Relaxed structures from a DFT study of interstitial W in Sb2S3 (Pnma)

They can include metastable forms and reference structures, such as a clean host or a free molecule. Learned potentials proposed many of the starting structures, and made any amorphous part.

A periodic cell (S36Sb24W, charge -2), relaxed in r2SCAN+rVV10 with forces of up to 0.25 eV/Å left:
61
Lattice="0 0 -11.2231 0 -11.4668 0 -11.522 0 0" pbc="T T T"
Sb -3.888 -10.326 -11.079
Sb -7.467 -10.311 -10.984
Sb -5.768 -6.398 -10.555
Sb -1.95 -7.062 -10.501
Sb -9.616 -7.005 -10.511
S -5.753 -1.531 -10.255
S -9.61 -1.502 -10.094
S -1.97 -1.462 -10.115
S -5.746 -9.326 -9.502
S -1.883 -9.274 -9.457
S -9.427 -9.094 -9.233
Sb -3.886 -2.627 -8.853
Sb -7.644 -2.683 -8.818
Sb -0.034 -2.646 -8.798
S -3.78 -6.298 -8.737
S -0.014 -6.314 -8.738
S -7.609 -6.141 -8.669
S -7.603 -0.507 -7.567
S -3.91 -0.495 -7.509
S -0.035 -0.452 -7.549
Sb -11.465 -8.352 -7.319
Sb -7.609 -8.225 -7.253
Sb -3.846 -8.298 -7.121
S -9.558 -3.339 -6.834
S -5.764 -3.42 -6.662
S -1.945 -3.369 -6.746
S -9.593 -7.294 -5.946
S -1.857 -7.322 -5.896
S -5.648 -7.076 -5.899
Sb -9.565 -1.055 -5.872
Sb -2.02 -1.071 -5.836
Sb -5.806 -1.178 -5.612
Sb -3.81 -4.513 -4.832
Sb -11.499 -4.698 -4.707
Sb -7.738 -4.531 -4.748
S -7.657 -10.011 -4.561
S -3.988 -9.964 -4.632
S -11.402 -2.12 -4.289
S -0.122 -10.323 -4.184
S -7.735 -2.186 -3.994
S -3.85 -2.197 -4.004
Sb -5.846 -8.925 -3.267
Sb -2.099 -8.899 -3.284
Sb -9.594 -8.916 -3.169
S -5.773 -5.16 -3.149
S -9.655 -5.071 -3.07
S -1.832 -4.983 -3.1
W -0.236 -0.737 -2.413
S -2.304 -11.181 -2.085
S -9.496 -11.232 -1.984
S -5.77 -10.949 -1.682
Sb -5.78 -3.24 -1.325
Sb -1.769 -2.712 -1.265
Sb -9.997 -2.639 -1.24
S -11.427 -8.252 -1.064
S -7.827 -8.202 -1.062
S -3.786 -8.139 -1.005
Sb -11.218 -10.677 -0.197
S -7.515 -4.523 -0.178
S -0.069 -4.255 -0.18
S -4.089 -4.559 -0.106

A periodic cell (S36Sb24W, charge -2), relaxed in r2SCAN+rVV10:
61
Lattice="0 0 -11.2231 0 -11.4668 0 -11.522 0 0" pbc="T T T"
Sb -3.792 -10.177 -11.221
Sb -0.115 -10.191 -11.221
Sb -1.903 -6.497 -10.292
S -1.931 -1.579 -10.329
S -9.633 -1.466 -10.276
S -5.766 -1.459 -10.284
Sb -9.685 -6.802 -10.164
Sb -5.678 -6.802 -10.229
S -9.599 -9.103 -9.406
S -5.747 -9.103 -9.438
S -1.924 -9.751 -9.241
Sb -11.521 -2.703 -9.085
Sb -3.879 -2.686 -9.104
Sb -7.694 -2.578 -9.03
S -7.661 -6.221 -8.549
S -3.659 -6.155 -8.519
S -0.185 -6.145 -8.483
W -1.94 -7.896 -7.859
S -7.683 -0.51 -7.553
S -3.791 -0.665 -7.541
S -0.033 -0.666 -7.531
Sb -7.651 -8.305 -6.967
Sb -11.152 -9.177 -6.802
Sb -4.2 -9.181 -6.839
S -9.598 -3.427 -6.781
S -5.75 -3.432 -6.779
S -1.91 -3.491 -6.684
S -9.657 -7.238 -5.937
S -5.642 -7.24 -5.922
Sb -5.736 -1.153 -5.824
Sb -9.613 -1.138 -5.821
Sb -1.904 -1.207 -5.682
S -1.944 -6.991 -5.644
Sb -7.71 -4.562 -4.984
Sb -3.815 -4.619 -5.006
Sb -0.079 -4.618 -5.016
S -7.702 -9.89 -4.481
S -3.798 -9.941 -4.387
S -0.096 -9.906 -4.418
S -7.678 -2.27 -4.07
S -11.514 -2.266 -4.025
S -3.85 -2.267 -4.008
Sb -1.953 -8.525 -3.297
Sb -5.821 -8.766 -3.175
S -9.55 -5.151 -3.216
S -5.784 -5.166 -3.217
S -1.921 -5.101 -3.203
Sb -9.568 -8.744 -3.089
S -9.582 -10.855 -1.754
S -5.791 -10.843 -1.771
S -1.929 -10.754 -1.765
Sb -9.524 -3.128 -1.701
Sb -5.77 -3.127 -1.746
Sb -1.886 -3.048 -1.697
S -7.702 -7.923 -1.027
S -3.826 -7.893 -0.879
S -0.001 -7.91 -0.881
S -11.455 -4.242 -0.522
S -3.83 -4.221 -0.513
S -7.647 -4.27 -0.427
Sb -7.697 -10.18 -0.023

A periodic cell (S36Sb24W, charge +2), relaxed in r2SCAN+rVV10:
61
Lattice="0 0 -11.2231 0 -11.4668 0 -11.522 0 0" pbc="T T T"
Sb -3.868 -10.341 -10.801
Sb -9.629 -6.94 -10.443
Sb -5.843 -6.925 -10.425
Sb -1.861 -6.909 -10.41
S -9.632 -1.469 -10.253
S -5.787 -1.51 -10.227
S -1.947 -1.516 -10.216
S -9.608 -9.283 -9.503
S -5.777 -9.227 -9.384
S -1.929 -9.206 -9.354
Sb -7.721 -2.572 -8.957
Sb -3.863 -2.645 -8.953
Sb -11.519 -2.569 -8.939
S -7.675 -6.362 -8.663
S -0.004 -6.356 -8.659
S -3.861 -6.282 -8.645
S -7.718 -0.553 -7.452
S -3.857 -0.604 -7.491
Sb -3.85 -8.377 -7.356
S -11.513 -0.546 -7.443
Sb -11.478 -8.426 -7.112
Sb -7.733 -8.413 -7.11
S -5.792 -3.481 -6.682
S -1.905 -3.48 -6.689
S -9.603 -3.461 -6.631
S -1.913 -7.221 -5.969
S -9.593 -7.204 -5.917
S -5.764 -7.24 -5.937
Sb -9.607 -1.181 -5.672
Sb -5.778 -1.212 -5.706
Sb -1.919 -1.216 -5.699
S -3.85 -10.328 -4.917
Sb -11.51 -4.559 -4.871
Sb -7.702 -4.56 -4.878
Sb -3.847 -4.529 -4.943
S -0.071 -10.002 -4.575
S -7.697 -9.983 -4.52
S -3.853 -2.273 -3.976
S -7.689 -2.298 -3.901
S -0.016 -2.293 -3.913
Sb -6.133 -8.121 -3.559
Sb -1.592 -8.135 -3.584
Sb -9.661 -8.893 -3.442
S -5.713 -5.152 -3.153
S -1.972 -5.138 -3.156
S -9.606 -5.239 -3.128
W -3.847 -9.865 -2.812
S -2.051 -10.91 -1.851
S -9.657 -10.922 -1.785
S -5.603 -10.936 -1.806
Sb -9.59 -3.23 -1.613
Sb -5.732 -3.164 -1.544
Sb -1.921 -3.166 -1.529
S -3.836 -8.213 -0.891
S -7.685 -8.039 -0.935
S -0.018 -8.013 -0.865
S -7.641 -4.328 -0.349
S -3.822 -4.341 -0.333
S -0.005 -4.341 -0.342
Sb -7.792 -10.33 -0.056
Sb -11.483 -10.323 -0.014

A periodic cell (S36Sb24W), relaxed in r2SCAN+rVV10:
61
Lattice="0 0 -11.2231 0 -11.4668 0 -11.522 0 0" pbc="T T T"
Sb -3.86 -10.536 -11.062
Sb -9.625 -6.979 -10.462
Sb -5.846 -6.956 -10.486
Sb -1.862 -6.943 -10.483
S -9.639 -1.49 -10.168
S -5.791 -1.534 -10.131
S -1.957 -1.541 -10.122
S -9.599 -9.251 -9.464
S -5.843 -9.181 -9.397
S -1.866 -9.164 -9.383
Sb -3.871 -2.698 -8.876
Sb -7.737 -2.609 -8.895
Sb -0.002 -2.612 -8.869
S -11.489 -6.301 -8.701
S -7.723 -6.292 -8.699
S -3.867 -6.277 -8.738
Sb -3.841 -8.376 -7.439
S -11.518 -0.572 -7.395
S -7.72 -0.577 -7.398
S -3.859 -0.642 -7.437
Sb -11.484 -8.392 -7.259
Sb -7.729 -8.385 -7.283
S -9.612 -3.478 -6.571
S -5.789 -3.498 -6.608
S -1.91 -3.503 -6.621
S -1.925 -7.197 -6.07
S -5.749 -7.239 -6.016
S -9.597 -7.235 -5.927
Sb -5.78 -1.217 -5.661
Sb -1.907 -1.227 -5.658
Sb -9.602 -1.192 -5.609
S -3.82 -10.223 -4.992
Sb -11.52 -4.599 -4.796
Sb -7.687 -4.602 -4.796
Sb -3.85 -4.553 -4.817
S -0.095 -10.049 -4.572
S -7.661 -10.05 -4.524
S -7.697 -2.308 -3.864
S -3.855 -2.27 -3.891
S -0.014 -2.304 -3.868
Sb -1.545 -8.106 -3.66
Sb -9.649 -8.907 -3.572
Sb -6.16 -8.124 -3.647
S -9.609 -5.226 -3.057
W -3.829 -9.547 -2.955
S -5.734 -5.108 -3.049
S -1.966 -5.109 -3.05
S -9.651 -10.952 -1.834
S -5.46 -11.004 -1.751
S -2.199 -10.972 -1.728
Sb -9.595 -3.193 -1.544
Sb -5.746 -3.066 -1.506
Sb -1.916 -3.087 -1.485
S -7.673 -8.08 -0.996
S -3.849 -8.157 -0.897
S -0.034 -8.055 -0.942
S -7.656 -4.292 -0.312
S -3.837 -4.259 -0.314
S -0.002 -4.307 -0.304
Sb -7.687 -10.38 -0.192
Sb -0.029 -10.371 -0.14

A periodic cell (S36Sb24W), relaxed in r2SCAN+rVV10 with forces of up to 0.18 eV/Å left:
61
Lattice="0 0 -11.2231 0 -11.4668 0 -11.522 0 0" pbc="T T T"
Sb -0.003 -10.138 -11.107
Sb -2.034 -6.865 -10.394
Sb -9.574 -6.813 -10.385
Sb -5.799 -6.499 -10.281
S -5.803 -1.518 -10.273
S -9.632 -1.401 -10.244
S -1.982 -1.418 -10.236
S -9.651 -9.127 -9.56
S -1.889 -9.128 -9.474
Sb -7.745 -2.623 -9.069
Sb -3.86 -2.646 -9.052
S -5.805 -9.817 -8.991
Sb -0.04 -2.518 -8.97
S -11.503 -6.192 -8.661
S -7.585 -6.238 -8.521
S -4.063 -6.191 -8.503
W -5.789 -7.96 -7.916
S -3.893 -0.652 -7.457
S -0.026 -0.47 -7.482
S -7.686 -0.645 -7.445
Sb -11.506 -8.183 -7.091
Sb -3.36 -9.12 -6.87
Sb -8.195 -9.092 -6.819
S -9.636 -3.425 -6.691
S -1.922 -3.419 -6.711
S -5.778 -3.477 -6.622
S -9.546 -7.152 -5.887
S -1.978 -7.181 -5.949
Sb -1.947 -1.143 -5.752
S -5.771 -6.982 -5.66
Sb -9.628 -1.154 -5.739
Sb -5.787 -1.219 -5.618
Sb -7.673 -4.58 -4.936
Sb -3.897 -4.572 -4.938
Sb -0.023 -4.541 -4.923
S -7.654 -9.862 -4.471
S -3.956 -9.887 -4.533
S -0.045 -9.909 -4.415
S -0.025 -2.263 -3.977
S -7.717 -2.253 -3.939
S -3.846 -2.251 -3.946
Sb -5.79 -8.356 -3.514
Sb -1.957 -8.75 -3.243
Sb -9.687 -8.696 -3.2
S -9.639 -5.156 -3.147
S -1.906 -5.161 -3.149
S -5.779 -5.094 -3.145
S -5.774 -10.751 -1.893
S -9.593 -10.831 -1.807
S -2.018 -10.846 -1.814
Sb -9.639 -3.125 -1.672
Sb -1.89 -3.143 -1.656
Sb -5.758 -3.038 -1.642
S -7.697 -7.866 -0.968
S -0.054 -7.881 -0.977
S -3.877 -7.884 -0.873
S -11.516 -4.243 -0.353
S -7.698 -4.192 -0.424
S -3.822 -4.22 -0.428
Sb -3.893 -10.254 -0.227
Sb -7.694 -10.203 -0.243

A periodic cell (S36Sb24W, atomic moments summing to 1.3 μB), relaxed in r2SCAN+rVV10 with forces of up to 0.11 eV/Å left:
61
Lattice="0 0 -11.2231 0 -11.4668 0 -11.522 0 0" pbc="T T T"
Sb -3.973 -10.244 -11.193
Sb -9.753 -6.826 -10.399
Sb -5.846 -6.437 -10.379
Sb -2.146 -6.854 -10.279
S -5.759 -1.477 -10.301
S -9.593 -1.393 -10.259
S -1.921 -1.419 -10.228
S -9.647 -9.133 -9.59
S -1.999 -9.142 -9.405
S -5.864 -9.655 -9.216
Sb -7.686 -2.58 -9.079
Sb -3.828 -2.595 -9.036
Sb -11.519 -2.525 -8.973
S -0.02 -6.228 -8.656
S -7.628 -6.168 -8.6
S -4.119 -6.14 -8.57
W -5.972 -7.793 -7.901
S -7.63 -0.607 -7.454
S -11.487 -0.492 -7.467
S -3.848 -0.585 -7.443
Sb -11.488 -8.272 -7.037
Sb -3.529 -8.991 -6.872
Sb -8.232 -9.087 -6.815
S -1.887 -3.416 -6.75
S -9.571 -3.422 -6.687
S -5.728 -3.464 -6.646
S -1.994 -7.186 -6.012
S -9.587 -7.118 -5.913
Sb -9.576 -1.135 -5.757
S -5.623 -7.028 -5.714
Sb -1.903 -1.182 -5.704
Sb -5.717 -1.209 -5.631
Sb -3.88 -4.589 -4.96
Sb -7.667 -4.551 -4.938
Sb -11.511 -4.532 -4.932
S -3.913 -9.954 -4.51
S -0.067 -9.874 -4.508
S -7.699 -9.88 -4.439
S -11.517 -2.255 -3.992
S -3.801 -2.254 -3.955
S -7.657 -2.274 -3.924
Sb -1.961 -8.801 -3.193
Sb -9.714 -8.699 -3.176
Sb -5.801 -8.633 -3.199
S -1.864 -5.18 -3.169
S -9.601 -5.131 -3.169
S -5.728 -5.134 -3.159
S -1.976 -10.857 -1.779
S -9.682 -10.827 -1.807
S -5.78 -10.797 -1.822
Sb -1.847 -3.164 -1.669
Sb -9.612 -3.085 -1.677
Sb -5.711 -3.081 -1.67
S -7.712 -7.929 -1.067
S -0.085 -7.918 -0.999
S -3.916 -7.94 -0.856
S -7.674 -4.178 -0.451
S -11.461 -4.255 -0.369
S -3.758 -4.233 -0.412
Sb -7.764 -10.189 -0.092
Sb -0.074 -10.22 -0.024

A periodic cell (S36Sb24W, charge -3, atomic moments summing to 0.9 μB), relaxed in r2SCAN+rVV10 with forces of up to 0.18 eV/Å left:
61
Lattice="0 0 -11.2231 0 -11.4668 0 -11.522 0 0" pbc="T T T"
Sb -7.612 -10.187 -11.103
Sb -3.941 -10.181 -11.113
Sb -5.785 -6.486 -10.296
S -5.801 -1.593 -10.318
S -9.653 -1.468 -10.291
S -1.977 -1.479 -10.293
Sb -9.528 -6.79 -10.196
Sb -2.051 -6.765 -10.118
S -9.598 -9.077 -9.386
S -1.953 -9.061 -9.364
S -5.794 -9.737 -9.293
Sb -7.763 -2.696 -9.086
Sb -3.869 -2.712 -9.07
Sb -0.046 -2.581 -9.033
S 0 -6.182 -8.524
S -7.51 -6.126 -8.483
S -4.066 -6.112 -8.458
W -5.804 -7.861 -7.822
S -7.666 -0.646 -7.564
S -0.039 -0.503 -7.563
S -3.887 -0.644 -7.548
Sb -11.52 -8.283 -6.971
Sb -8.065 -9.163 -6.872
Sb -3.505 -9.139 -6.818
S -9.623 -3.407 -6.808
S -1.951 -3.409 -6.786
S -5.776 -3.473 -6.718
S -9.501 -7.229 -5.919
S -1.997 -7.204 -5.926
Sb -9.59 -1.134 -5.834
Sb -1.962 -1.111 -5.83
Sb -5.77 -1.198 -5.682
S -5.822 -6.931 -5.598
Sb -7.653 -4.641 -5.023
Sb -3.943 -4.617 -5.021
Sb -0.051 -4.534 -4.997
S -0.057 -9.843 -4.521
S -7.65 -9.911 -4.364
S -3.989 -9.871 -4.416
S -0.017 -2.244 -4.076
S -7.714 -2.235 -4.023
S -3.87 -2.233 -4.03
Sb -9.687 -8.748 -3.18
Sb -5.824 -8.536 -3.231
S -9.649 -5.153 -3.23
S -5.793 -5.064 -3.202
S -1.897 -5.121 -3.23
Sb -1.91 -8.714 -3.101
S -9.695 -10.832 -1.807
S -1.904 -10.84 -1.791
Sb -9.639 -3.105 -1.766
S -5.774 -10.717 -1.704
Sb -1.872 -3.089 -1.696
Sb -5.761 -3.011 -1.697
S -0.04 -7.909 -1.04
S -7.695 -7.903 -0.816
S -3.856 -7.897 -0.818
S -11.52 -4.26 -0.451
S -7.707 -4.201 -0.53
S -3.8 -4.222 -0.542
Sb -0.023 -10.197 -0.122

A periodic cell (S36Sb24W, charge -1, atomic moments summing to 0.8 μB), relaxed in r2SCAN+rVV10 with forces of up to 0.13 eV/Å left:
61
Lattice="0 0 -11.2231 0 -11.4668 0 -11.522 0 0" pbc="T T T"
Sb -3.871 -10.547 -11.119
Sb -9.628 -6.984 -10.456
Sb -5.822 -6.98 -10.468
Sb -1.889 -6.961 -10.461
S -9.637 -1.493 -10.156
S -1.965 -1.556 -10.121
S -5.777 -1.538 -10.124
S -9.6 -9.254 -9.452
S -5.867 -9.205 -9.389
S -1.855 -9.179 -9.36
Sb -3.873 -2.726 -8.871
Sb -7.73 -2.594 -8.873
Sb -0.004 -2.609 -8.856
S -11.48 -6.305 -8.688
S -7.733 -6.292 -8.684
S -3.876 -6.331 -8.715
Sb -3.84 -8.46 -7.36
S -3.853 -0.654 -7.441
S -11.52 -0.562 -7.396
S -7.715 -0.555 -7.396
Sb -11.486 -8.404 -7.271
Sb -7.727 -8.382 -7.289
S -9.608 -3.465 -6.577
S -5.785 -3.476 -6.599
S -1.911 -3.486 -6.61
S -1.93 -7.205 -6.077
S -5.739 -7.243 -6.009
S -9.607 -7.238 -5.906
Sb -9.598 -1.184 -5.597
Sb -1.93 -1.164 -5.647
Sb -5.739 -1.142 -5.648
S -3.839 -10.237 -5.051
Sb -3.854 -4.532 -4.854
Sb -7.676 -4.592 -4.797
Sb -0.005 -4.59 -4.796
S -0.078 -10.065 -4.6
S -7.675 -10.055 -4.536
S -3.853 -2.257 -3.895
S -0.005 -2.299 -3.854
S -7.703 -2.304 -3.845
Sb -6.153 -8.139 -3.659
Sb -1.545 -8.122 -3.686
Sb -9.658 -8.89 -3.593
S -9.604 -5.228 -3.06
S -5.733 -5.102 -3.059
S -1.967 -5.112 -3.064
W -3.821 -9.478 -2.941
S -9.661 -10.954 -1.835
S -5.466 -10.99 -1.798
S -2.189 -10.953 -1.765
Sb -9.588 -3.193 -1.561
Sb -5.747 -3.075 -1.508
Sb -1.906 -3.104 -1.487
S -7.686 -8.082 -0.994
S -3.853 -8.134 -0.877
S -0.036 -8.054 -0.929
S -11.517 -4.315 -0.306
S -7.654 -4.291 -0.311
S -3.835 -4.277 -0.317
Sb -7.686 -10.38 -0.202
Sb -0.036 -10.373 -0.146

A periodic cell (S36Sb24W, charge +5, atomic moments summing to 0.8 μB), relaxed in r2SCAN+rVV10 with forces of up to 0.13 eV/Å left:
61
Lattice="0 0 -11.2231 0 -11.4668 0 -11.522 0 0" pbc="T T T"
Sb -9.75 -6.912 -10.728
Sb -5.62 -6.944 -10.647
Sb -1.926 -6.786 -10.399
S -9.665 -1.392 -10.152
S -5.669 -1.405 -10.171
S -1.92 -1.422 -10.065
S -9.599 -9.113 -9.536
S -5.819 -9.123 -9.424
S -1.866 -9.052 -9.212
Sb -3.802 -2.647 -8.95
Sb -7.669 -2.501 -9.028
Sb -11.52 -2.619 -8.916
S -11.463 -6.153 -8.756
S -7.709 -6.209 -8.76
S -3.862 -6.159 -8.758
Sb -7.605 -8.429 -7.486
Sb -0.108 -8.269 -7.478
S -7.635 -0.552 -7.363
Sb -3.832 -8.214 -7.329
S -11.453 -0.671 -7.258
S -3.867 -0.728 -7.254
S -9.448 -3.636 -6.679
W -7.719 -5.329 -6.574
S -5.88 -3.726 -6.536
S -1.874 -3.625 -6.449
S -5.931 -7.057 -6.06
S -1.918 -7.227 -5.987
S -9.248 -6.88 -5.875
Sb -9.538 -1.264 -5.636
Sb -5.772 -1.301 -5.619
Sb -1.906 -1.3 -5.501
Sb -3.715 -4.675 -4.758
Sb -11.513 -4.627 -4.788
S -3.913 -10.011 -4.681
S -11.503 -10.006 -4.639
S -7.696 -10.001 -4.583
Sb -7.629 -4.658 -3.951
S -11.422 -2.37 -3.842
S -3.858 -2.398 -3.841
Sb -1.948 -8.877 -3.567
S -7.655 -2.307 -3.522
Sb -9.62 -8.938 -3.299
Sb -5.785 -8.931 -3.344
S -1.836 -5.249 -3.037
S -9.622 -5.284 -2.714
S -5.641 -5.301 -2.73
S -1.934 -10.923 -1.856
S -9.641 -10.952 -1.771
S -5.722 -10.955 -1.797
Sb -1.863 -3.149 -1.534
Sb -9.603 -3.055 -1.381
Sb -5.668 -3.05 -1.378
S -7.672 -8.042 -1.061
S -0.058 -7.999 -1.012
S -3.789 -8.006 -0.922
Sb -3.824 -10.389 -0.203
S -3.709 -4.285 -0.232
S -0.019 -4.271 -0.208
S -7.621 -4.154 -0.174
Sb -0.018 -10.321 -0.126
Sb -7.716 -10.269 -0.013

A periodic cell (S36Sb24W, charge +2), relaxed in r2SCAN+rVV10 with forces of up to 0.13 eV/Å left:
61
Lattice="0 0 -11.2231 0 -11.4668 0 -11.522 0 0" pbc="T T T"
Sb -7.736 -10.237 -11.201
Sb -5.704 -6.877 -10.769
Sb -9.784 -6.902 -10.644
Sb -2.006 -6.804 -10.469
S -5.334 -1.158 -10.488
S -1.793 -1.377 -10.141
S -9.527 -1.702 -9.987
S -5.793 -9.097 -9.601
S -9.661 -9.115 -9.525
S -2.01 -9.009 -9.263
Sb -3.807 -2.442 -9.06
Sb -0.022 -2.645 -8.884
S -7.719 -6.364 -8.761
S -3.936 -6.075 -8.827
S -0.019 -6.135 -8.794
Sb -7.418 -2.94 -8.744
Sb -0.04 -8.162 -7.36
Sb -3.875 -8.084 -7.388
S -7.714 -0.774 -7.335
S -11.514 -0.658 -7.285
S -3.876 -0.614 -7.276
Sb -7.706 -8.465 -7.226
W -7.802 -5.008 -6.836
S -5.82 -3.649 -6.579
S -9.665 -3.668 -6.456
S -1.928 -3.614 -6.426
S -9.393 -6.969 -6.1
S -1.957 -7.133 -6.016
S -6.119 -6.893 -6.049
Sb -9.605 -1.196 -5.619
Sb -5.849 -1.232 -5.608
Sb -1.951 -1.291 -5.512
S -0.04 -9.944 -4.68
Sb -3.769 -4.678 -4.741
Sb -0.046 -4.668 -4.733
S -7.75 -9.972 -4.554
S -3.943 -9.926 -4.647
Sb -7.682 -4.559 -4.132
S -3.881 -2.392 -3.817
S 0.001 -2.39 -3.797
S -7.688 -2.204 -3.652
Sb -1.993 -8.879 -3.457
Sb -9.683 -8.899 -3.336
Sb -5.801 -8.83 -3.306
S -1.949 -5.251 -2.952
S -5.745 -5.262 -2.847
S -9.597 -5.225 -2.802
S -1.943 -10.907 -1.878
S -9.693 -10.92 -1.79
S -5.779 -10.848 -1.796
Sb -1.883 -3.12 -1.596
Sb -5.685 -2.997 -1.378
Sb -9.574 -3.035 -1.222
S -7.747 -8.013 -1.064
S -3.849 -7.911 -1.076
S -0.101 -7.976 -0.999
S -0.024 -4.286 -0.258
S -3.787 -4.236 -0.267
Sb -0.081 -10.313 -0.151
S -7.612 -4.237 -0.187
Sb -3.937 -10.329 -0.067

A periodic cell (S36Sb24W), relaxed in r2SCAN+rVV10 with forces of up to 0.34 eV/Å left:
61
Lattice="0 0 -11.2231 0 -11.4668 0 -11.522 0 0" pbc="T T T"
S -3.43 -4.542 -11.144
Sb -9.606 -6.931 -10.527
Sb -5.777 -6.924 -10.548
Sb -1.947 -6.915 -10.477
S -9.574 -1.557 -10.185
S -5.73 -1.519 -10.197
S -1.926 -1.527 -10.107
S -1.881 -9.289 -9.534
S -9.576 -9.195 -9.537
S -5.712 -9.214 -9.542
Sb -3.804 -2.775 -8.959
Sb -7.615 -2.74 -8.966
Sb -0.041 -2.756 -8.945
S -7.651 -6.284 -8.775
S -3.768 -6.355 -8.715
S -11.489 -6.287 -8.747
S -11.494 -0.66 -7.479
S -7.698 -0.632 -7.537
S -3.836 -0.612 -7.447
Sb -11.509 -8.364 -7.293
Sb -7.601 -8.329 -7.254
Sb -3.762 -8.373 -7.216
S -9.564 -3.572 -6.641
S -1.941 -3.554 -6.615
S -5.839 -3.479 -6.553
S -9.596 -7.276 -6.048
S -1.852 -7.254 -5.956
S -5.649 -7.206 -6.006
Sb -9.653 -1.236 -5.816
Sb -5.678 -1.136 -5.789
Sb -1.939 -1.26 -5.625
Sb -7.893 -4.832 -4.956
Sb -0.122 -4.671 -4.775
Sb -4.046 -4.515 -4.84
S -7.664 -9.893 -4.698
S -11.482 -10.074 -4.625
S -3.843 -10.07 -4.604
S -0.003 -2.333 -4.017
S -3.875 -2.212 -3.97
S -7.731 -1.5 -3.545
Sb -5.74 -8.903 -3.37
Sb -9.612 -8.831 -3.442
Sb -1.897 -8.982 -3.335
S -9.54 -5.29 -3.054
S -1.975 -5.237 -3.064
S -5.95 -5.062 -2.998
W -7.952 -3.409 -2.619
S -1.873 -11.005 -1.827
S -5.726 -10.923 -1.828
S -9.528 -10.85 -1.841
Sb -1.919 -3.3 -1.387
Sb -10.219 -2.286 -1.365
Sb -5.627 -2.996 -1.317
S -11.468 -8.047 -1.116
S -3.782 -8.042 -1.071
S -7.616 -8.008 -1.045
S -11.41 -4.292 -0.345
S -7.473 -4.323 -0.3
Sb -11.494 -10.289 -0.103
Sb -7.613 -10.286 -0.084
Sb -3.779 -10.28 -0.04

A periodic cell (S36Sb24W, charge -2), relaxed in r2SCAN+rVV10 with forces of up to 0.14 eV/Å left:
61
Lattice="0 0 -11.2231 0 -11.4668 0 -11.522 0 0" pbc="T T T"
Sb -3.604 -10.38 -11.159
S -3.488 -4.517 -11.21
Sb -11.499 -10.154 -11.016
Sb -5.779 -7.033 -10.542
Sb -9.523 -6.831 -10.495
Sb -1.98 -6.693 -10.405
S -9.649 -1.464 -10.156
S -2.032 -1.47 -10.203
S -5.836 -1.49 -10.079
S -1.814 -9.267 -9.508
S -5.745 -9.19 -9.369
S -9.697 -9.003 -9.242
Sb -7.824 -2.672 -8.875
Sb -3.808 -2.7 -8.894
Sb -0.058 -2.556 -8.789
S -7.664 -6.252 -8.71
S -3.764 -6.349 -8.688
S -0.139 -6.083 -8.608
S -3.879 -0.565 -7.474
S -7.706 -0.532 -7.471
S -0.103 -0.448 -7.493
Sb -7.582 -8.345 -7.381
Sb -11.466 -8.164 -7.24
Sb -3.784 -8.338 -7.058
S -5.803 -3.487 -6.654
S -1.908 -3.435 -6.706
S -9.713 -3.345 -6.737
S -5.723 -7.21 -6.029
S -9.521 -7.278 -5.89
S -1.956 -7.163 -5.774
Sb -5.737 -1.187 -5.772
Sb -9.67 -1.084 -5.755
Sb -2.007 -1.209 -5.619
Sb -3.945 -4.664 -4.882
Sb -0.038 -4.514 -4.774
Sb -7.644 -4.592 -4.66
S -7.758 -10.2 -4.538
S -3.821 -10.011 -4.517
S -0.103 -10.025 -4.509
S -3.845 -2.35 -4.059
S -7.826 -2.068 -4.035
S -0.05 -2.217 -3.924
Sb -9.731 -8.862 -3.375
Sb -1.987 -8.84 -3.321
Sb -5.938 -9.14 -3.155
S -1.961 -5.175 -3.089
S -5.806 -5.142 -3.145
S -9.599 -5.104 -3.037
W -6.978 -0.145 -2.607
S -9.365 -11.102 -1.998
S -4.792 -0.389 -1.918
S -1.766 -10.875 -1.638
Sb -2.001 -3.208 -1.416
Sb -9.601 -3.088 -1.328
Sb -5.947 -2.479 -1.222
S -11.329 -8.076 -1.059
S -3.943 -8.155 -1.007
S -7.775 -7.967 -0.855
S -0.021 -4.275 -0.309
Sb -7.653 -10.525 -0.243
S -7.891 -4.322 -0.113

A periodic cell (S36Sb24W, charge -2, atomic moments summing to 1.6 μB), relaxed in r2SCAN+rVV10 with forces of up to 0.12 eV/Å left:
61
Lattice="0 0 -11.2231 0 -11.4668 0 -11.522 0 0" pbc="T T T"
Sb -3.675 -10.447 -11.214
Sb -0.01 -10.15 -11.03
Sb -5.77 -7.026 -10.536
Sb -9.543 -6.822 -10.467
Sb -1.975 -6.7 -10.412
S -9.636 -1.463 -10.167
S -1.994 -1.473 -10.2
S -5.822 -1.464 -10.058
S -1.819 -9.227 -9.526
S -5.78 -9.196 -9.392
S -9.7 -9.012 -9.246
Sb -3.787 -2.699 -8.886
Sb -7.829 -2.66 -8.838
Sb -0.045 -2.544 -8.796
S -3.764 -6.349 -8.701
S -7.673 -6.249 -8.716
S -0.138 -6.096 -8.62
S -3.859 -0.568 -7.466
S -0.063 -0.451 -7.474
Sb -7.607 -8.34 -7.369
S -7.712 -0.529 -7.448
Sb -11.492 -8.2 -7.25
Sb -3.781 -8.34 -7.058
S -5.781 -3.502 -6.684
S -9.678 -3.363 -6.706
S -1.884 -3.436 -6.719
S -5.719 -7.185 -6.059
S -9.547 -7.268 -5.904
S -1.943 -7.165 -5.797
Sb -5.736 -1.223 -5.737
Sb -9.645 -1.106 -5.717
Sb -2.003 -1.22 -5.629
Sb -3.935 -4.691 -4.876
Sb -0.011 -4.526 -4.769
Sb -7.607 -4.638 -4.659
S -7.729 -10.138 -4.568
S -3.838 -9.975 -4.532
S -0.103 -10.028 -4.521
S -3.838 -2.37 -4.071
S -7.764 -2.067 -3.974
S -0.039 -2.236 -3.91
Sb -9.724 -8.891 -3.373
Sb -1.976 -8.848 -3.3
Sb -5.882 -9.03 -3.169
S -1.956 -5.187 -3.092
S -5.764 -5.15 -3.126
S -9.575 -5.133 -3.042
W -7.011 -0.036 -2.6
S -9.408 -11.09 -1.975
S -4.772 -0.417 -1.983
S -1.784 -10.889 -1.655
Sb -2.012 -3.215 -1.425
Sb -9.592 -3.107 -1.325
Sb -6.076 -2.414 -1.164
S -11.334 -8.071 -1.084
S -3.975 -8.196 -1.035
S -7.763 -7.992 -0.874
S -0.031 -4.282 -0.316
Sb -7.683 -10.454 -0.177
S -7.93 -4.372 -0.077
S -3.53 -4.49 -0.012
